DFT results

| Formula | Space group | System | Theory | Remark | Result | lab value |
|---|---|---|---|---|---|---|
| SrLaGaO₄ | No. 107 | -1.5% (100) biaxial strain | GGA-PBEsol | - | low-frequency dielectric constant 29 | unstrained SrLaGaO4 (I4/mmm): static permittivity 22 (300 K, at 10 GHz) |
| CuIn₄ | No. 139 | - | revPBE | - | computed band gap 0.0 eV | - |
| NaSbCl₂I₂ | No. 156 | - | PBE+D3(BJ) | - | density 4.232 g cm⁻³; mean nearest-neighbour distance 2.918 Å; lattice parameter along the a axis 4.671 Å; unit-cell parameter c 9.746 Å; mean bond length between the Na site and its 6 nearest neighbours 3.299 Å | - |
| Mg₂VO₄ | No. 141 | - | PBE+U | - | magnetic moment 0.1 Bohr magnetons per atom | - |
| InPd₂BiSb₂ | No. 160 | - | PET-OMat-S (machine-learned potential) | - | VRH shear modulus G 14.79 GPa; Hill Young's modulus EH 41.72 GPa; elastic stiffness coefficient c11 97.76 GPa; elastic stiffness coefficient c12 68.56 GPa; elastic stiffness coefficient c13 67.82 GPa; elastic stiffness coefficient c33 94.48 GPa | - |
| AlB2-type NbB₂ | No. 191 | - | r²SCAN | - | DOS within ~0.2 eV of EF 0.327 states/eV per atom; average band velocity magnitude at EF 8.533 10⁵ m/s | - |
| InGa₃Al₂N₆ | No. 115 | -2.25% (110) biaxial strain | r²SCAN+D3(BJ)-ATM | - | lowest optical phonon frequency at Γ (imaginary shown as negative) 94.35 cm^-1 | - |
| Mn6AuGaC2 | P4/mmm | -0.5% biaxial strain in the (100) plane | optB88-vdW | - | Fermi-level density of states 0.733 states/eV per atom; spin polarization near EF -37.42 %; maximum atom-resolved spin moment 2.894 Bohr magnetons | - |
| Li₂AgCl₃ | No. 71 | biaxially strained by +2.4% in the (100) plane, cell otherwise fixed | GGA-PBE | doubtful | mh* (harmonic average over directions) 1.371 m_e | - |
| PVC2 | P63mc | - | PBE+D3(BJ) | - | DOS within ~0.2 eV of EF 0.650 states/eV per atom | - |
| ordered Hf₀.₅Ti₀.₅O₂ | No. 31 | - | GGA-PBE | - | V/N 19 Å³ per atom | - |
| NbN | No. 194 | lattice fixed to that of HfN | r²SCAN | doubtful | average band velocity magnitude at EF 4.889 10⁵ m/s | - |
| Mg2Ti3O8 | P63mc | - | SevenNet-l3i5 (machine-learned potential) | - | V/N 11 Å³ per atom | - |
| Cu2Se | Pn-3m | - | HSE06 | - | computed direct band gap 2.479 eV | Cu2Se (fluorite, Fm-3m): band gap 1.2 eV (300 K, direct, uncertain) |
| alpha-NaFeO2-type LiInSe₂ | No. 166 | - | GGA-PBE | - | total energy with respect to the Pna21 structure 83.07 meV per atom | - |
| ordered Si₀.₃₇₅Ge₀.₆₂₅ | No. 6 | +1% (010) biaxial strain | HSE06@PBE | - | computed direct band gap 0.948 eV | - |
| IrCu₂Al | No. 160 | - | GGA-PBEsol | - | enthalpy of formation -0.2 eV atom⁻¹ | - |
| ordered Cd₀.₅Mg₀.₅SnO₃ | No. 146 | - | MACE-MPA-0 (machine-learned potential) | - | enthalpy of formation -1.9 eV atom⁻¹ | - |
| Nb₄FeSi | No. 124 | - | LDA | - | enthalpy of formation -0.4 eV atom⁻¹ | - |
| Na₂PtO₂ | No. 71 | - | rev-vdW-DF2 | - | V/N 14 Å³ per atom | volume 13.71 Å³/atom (diffraction) |
| Ti₂NbCN₂ | No. 156 | - | PET-OMAD-S (machine-learned potential) | - | VRH shear modulus G 161.3 GPa; Hill Young's modulus EH 401.9 GPa; elastic stiffness coefficient c11 462.9 GPa; elastic stiffness coefficient c12 146.3 GPa; elastic stiffness coefficient c13 177.7 GPa; elastic stiffness coefficient c33 443.1 GPa | - |
| Pr₂TiAlO₆ | No. 148 | [0001] axis strained uniaxially by -1% | r²SCAN | - | magnetic moment 0.5 Bohr magnetons per atom | - |
| ordered ZnSe₀.₅Te₀.₅ | No. 6 | biaxially strained by -2.25% in the (001) plane, cell otherwise fixed | r²SCAN | - | mean nearest-neighbour distance 2.469 Å; shortest center-to-vertex distance in the Te coordination polyhedron 2.572 Å; longest Te–neighbour distance in the first coordination sphere 2.606 Å | - |
| ordered ZnS₀.₅Se₀.₅ | No. 115 | -1.6% (001) biaxial strain | HSE06@PBE | - | computed direct band gap 2.739 eV | - |
| TiO₂ | No. 137 | lattice fixed to that of ZrO₂ | GGA-PBE | - | lowest optical phonon frequency at Γ (imaginary shown as negative) -177.5 cm^-1; mean electronic dielectric constant ε∞ 8.889; polarization-averaged long-wavelength refractive index 2.981 | unstrained TiO2 (phase not stated): refractive index 2.58; unstrained TiO2 (rutile, P42/mnm): electronic permittivity 7.37 (weighted mean over directions) |
| Co₄NiSi₁₀ | No. 71 | - | MACE-MPA-0 (machine-learned potential) | - | bulk modulus B 192 GPa | - |
| beta-GaN | - | - | GW (G₀W₀@PBE) | - | computed band gap 2.6 eV | band gap 3.23 eV (β, 300 K, direct) |
| ordered Mg₀.₅Zn₀.₅Se | No. 160 | - | GGA-PBE | - | mh* (harmonic average over directions) 0.323 m_e | - |
| wurtzite AlAs | No. 186 | - | GW (G₀W₀@PBE) | - | computed direct band gap 2.574 eV | AlAs (F-43m): smallest direct gap 3.13 eV |
| Ga₇PAs₆ | No. 160 | -2.4% (0001) biaxial strain | PBE+D3(BJ) | - | computed band gap 0.6 eV | - |
| SrGeCO | P3m1 | - | AM05 | - | DOS within ~0.2 eV of EF 0.956 states/eV per atom; average band velocity magnitude at EF 1.988 10⁵ m/s | - |
| InS | No. 12 | +1% (010) biaxial strain | PBE+D3(BJ) | - | V/N 23 Å³ per atom | unstrained InS (Pnnm): volume 23.29 Å³/atom (diffraction) |